Computed values

Au₅SnSb (P4/mmm) by HSE06 → density of states within about 0.2 eV of the Fermi level 0.274 states/eV per atom
Ba₂Mg₆Si₂Ge (Ima2) by r²SCAN → volume 26.0 Å³/atom
RhSn₄ (P3₁21) by r2SCAN+SOC → calculated band gap 0.00 eV
SiGe₄C₃ (I4̄2m), under biaxial strain of +4.5% in the (100) plane, other dimensions fixed by rSCAN → calculated smallest direct gap 0.384 eV
TaV4Mo (Cmmm) by HSE06 → volume 14.3 Å³/atom
Ag2PbTe3 (Cmc21) by MVS → calculated band gap 0.00 eV
MnCoBi₃ (Cmmm) by optPBE-vdW → density of states within about 0.2 eV of the Fermi level 0.597 states/eV per atom, spin polarisation near the Fermi level -4.57 %, largest spin moment on one atom 3.663 μB
KNa₄Br₅ (Immm) by PBEsol → transverse speed of sound in a polycrystal 1.851 km/s, elastic Debye temperature 202.1 K
Hf9Cd3CN2 (P-3m1) by SevenNet-0 (machine-learned potential) → bulk modulus 136 GPa
CrTi₅HfN₇ (R3m) by PET-OMat-S (machine-learned potential) (remark: without LO-TO splitting) → top optical phonon 576 cm-1
ScMnAsO (P4/nmm), ↑↑↓↓ by HSE06 → calculated band gap 0.00 eV
ramsdellite-type titanium dioxide, under biaxial strain of +2% in the (100) plane, other dimensions fixed by HSE06 → calculated band gap 4.05 eV; vs lab value: unstrained TiO2 (tetragonal): band gap 3.1 eV
stannite Cu2CdSiTe4 (I-42m), -3% biaxial strain in the (100) plane by r²SCAN → calculated smallest direct gap 0.683 eV
MgAuSb (F4̄3m), +2% (001) biaxial strain by WC → density of states within about 0.2 eV of the Fermi level 0.184 states/eV per atom, mean Fermi velocity 7.019 10⁵ m/s
MgPb₂SSe₂ (Cmc2₁) by PET-OMat-S (machine-learned potential) → energy of formation -0.77 eV/atom
Mn₃Ge (Pm3̄m) by r²SCAN (remark: doubtful) → volume 13.5 Å³/atom
SrAu₂Zn₂ (P4/nmm) by PBEsol (remark: without LO-TO splitting) → top optical phonon 189 cm-1
tantalum arsenide (I4₁md), +1% strain applied along the [100] axis by LDA → calculated band gap 0.00 eV
Mn₄FeNi₃ (Pmmm), +2% strain applied along the [010] axis by PBEsol → volume 11.6 Å³/atom
Li₈Zn (I4/mmm) by SCAN (remark: doubtful: it includes the strain energy of another functional's geometry) → energy of formation -0.05 eV/atom
Ti6PdSn (R-3) by r²SCAN → volume 16.9 Å³/atom
Ba₃CaAg₄Se₂Te₂F₄ (I4mm) by HSE06 → lattice constant a 6.204 Å, lattice constant c 19.14 Å, density 6.187 g/cm³, mean distance to the nearest neighbour 2.635 Å, shortest distance from Ag to its first shell of neighbours 2.773 Å, longest distance from Ag to its first shell of neighbours 3.148 Å
Sb2Ga3P4As (R3m) by rSCAN (remark: doubtful: it includes the strain energy of another functional's geometry) → energy of formation -0.13 eV/atom
gold diantimonide (Fm3̄m) by PET-OMAD-S (machine-learned potential) → lowest optical phonon at the zone centre (negative if imaginary) 86.08 cm⁻¹
NaHgF₃ (R3c) by vdW-DF3-opt2 → energy of formation -2.06 eV/atom
copper metasilicate (R3c) by BLYP+D3(BJ) → net moment 0.20 μB/atom
Pd₃Sb₂S₈ (P3̄m1), using the Pd₃V₂S₈ cell parameters by r2SCAN+D3(BJ) (remark: doubtful: the gap is so narrow that the bands may be crossed or inverted) → calculated band gap 0.10 eV
Ti₅Co₄Pt (P4/mmm) by SevenNet-0 (machine-learned potential) → lowest optical phonon at the zone centre (negative if imaginary) -40.29 cm⁻¹
Sn5Pb4Si3 (P3m1), +3% biaxial strain in the (11-20) plane, other dimensions held by PET-OMat-S (machine-learned potential) → energy relative to the unstrained cell 15.31 meV/atom, mean in-plane stress, positive in tension 2.209 GPa
NiAgGa₄ (P4/mmm), -2% strain applied along the [001] axis by PET-OMat-S (machine-learned potential) → energy relative to the unstrained cell 0.977 meV/atom, uniaxial stress, positive in tension -0.900 GPa
iron platinum (Pm3̄m) by r²SCAN (remark: not the ground state) → net moment 1.81 μB/atom; vs lab value: FePt (P4/mmm): saturation moment per atom 1.7 μB (magnetization)
MnAg₂Sn (Fm3̄m), using the MnPd₂Sn cell parameters by optB86b-vdW+SOC → net moment 0.99 μB/atom